DFT results

MgAu₂F₈ (space group #12), point defect Cl_F (site 1 of 3), 1-in-24 replacement | HSE06+D3 (remark: doubtful: two programs disagree under rVV10) | calculated largest energy gap near the Fermi level: 3.231 eV | calculated ε(lowest unoccupied) − ε(highest occupied): 3.231 eV
Hg₂ZnSTe₂ (space group #119), point defect Se_S, 1-in-5 replacement | HSE06 hybrid DFT | calculated largest energy gap near the Fermi level: 0.523 eV | calculated ε(lowest unoccupied) − ε(highest occupied): 0.523 eV
zircon-type gadolinium vanadate, point defect Sr_Gd, 1-in-6 replacement | HSE06 hybrid DFT | calculated largest energy gap near the Fermi level: 4.066 eV | calculated ε(lowest unoccupied) − ε(highest occupied): 0.000 eV | net μ_spin per cell: 34 μ_B | highest spin magnetic moment among all atomic sites: 6.846 μ_B
LN-type zinc metatitanate, point defect Zr_Zn, 1-in-8 replacement | HSE06 hybrid DFT | calculated largest energy gap near the Fermi level: 3.446 eV | calculated ε(lowest unoccupied) − ε(highest occupied): 0.000 eV | net μ_spin per cell: 2 μ_B | highest spin magnetic moment among all atomic sites: 0.447 μ_B; vs lab value: undoped ZnTiO3 (R-3): band gap 3.1 eV
MgB₄ (magnesium tetraboride) (space group #62), point defect Cl_B (5-fold site), 1-in-32 replacement | M06-2X | calculated largest energy gap near the Fermi level: 2.775 eV | calculated ε(lowest unoccupied) − ε(highest occupied): 2.775 eV
AsSe₂ (space group #12), point defect Sb_Se (site 3 of 4), 1-in-24 replacement | TASK | calculated largest energy gap near the Fermi level: 0.868 eV | calculated ε(lowest unoccupied) − ε(highest occupied): 0.000 eV
Li2PdTeO6 (space group R3), neutral Pd interstitial, 40-atom cell | AM05 | calculated largest energy gap near the Fermi level: 1.109 eV | calculated ε(lowest unoccupied) − ε(highest occupied): 0.418 eV
rhombohedral double perovskite Ba₂BiTaO₆ | HSE06 hybrid DFT | calculated largest energy gap near the Fermi level: 3.606 eV | calculated ε(lowest unoccupied) − ε(highest occupied): 3.606 eV; vs lab value: Ba2BiTaO6 (R-3): band gap 3.2 eV (film, 40 nm, optical absorption)